[MACE-MPA-0 (machine-learned potential)] Li2PdIn (space group F-43m), constrained to the Li2PdAl lattice (remark: without LO-TO splitting): highest-frequency Γ mode without LO–TO splitting = 429 1/cm
[DFT (PBE)] 4H-SiC, (0001) plane strained biaxially by +2.4%: lowest zone-center optical phonon frequency (negative if imaginary) = 190.5 1/cm, ⟨ε∞⟩ = 7.253; vs experimental value: unstrained SiC (4-layer polytype, P63mc): electronic permittivity 6.78 (along c, fit to measured refractive indices)
[r2SCAN meta-GGA] MoAu7 (space group Im-3m): net spin moment = 0.49 μ_B/atom
[DFT (PBE)] diamond-cubic Si (space group Fd-3m), at p = 8 GPa: bulk modulus K = 119 GPa; vs experimental value: Si (Fd-3m) at ambient pressure: bulk modulus 99 GPa (experimental reference value)
[PW91] w-BN (space group P63mc) (remark: without LO-TO splitting): highest-frequency Γ mode without LO–TO splitting = 1114 1/cm; vs experimental value: BN (hexagonal, P63/mmc): highest zone-centre phonon 1370 cm⁻¹ (Lorentz oscillator parameters from literature infrared data)
[MACE-MPA-0 (machine-learned potential)] Ba2HfRuO6 (space group Fm-3m): lowest zone-center optical phonon frequency (negative if imaginary) = 112.8 1/cm
[PBE+D3(BJ)] SnF4 (space group P2/c): average F-site bond length (first coordination sphere) = 2.042 Å
[PET-OMat-S+D3(BJ) (machine-learned potential)] hexagonal La2O3 (space group P-3m1), -0.8% biaxial strain in the (0001) plane: volume = 16.1 Å^3/atom; vs experimental value: unstrained La2O3 (Ia-3): volume 18.62 Å³/atom (diffraction)
[MACE-MPA-0 (machine-learned potential)] SrRuO3 (space group Imma): volume = 12.6 Å^3/atom; vs experimental value: SrRuO3 (Pnma): volume 12.08 Å³/atom (diffraction)
[DFT-LDA] W3VS8 (space group Imm2): heat of formation = -1.21 eV atom⁻¹
[DFT (PBE)] Al2GaNP2 (space group P3m1): volume = 17.7 Å^3/atom
[PET-OMat-S (machine-learned potential)] AuAg3 (space group P63/mmc): heat of formation = -0.05 eV atom⁻¹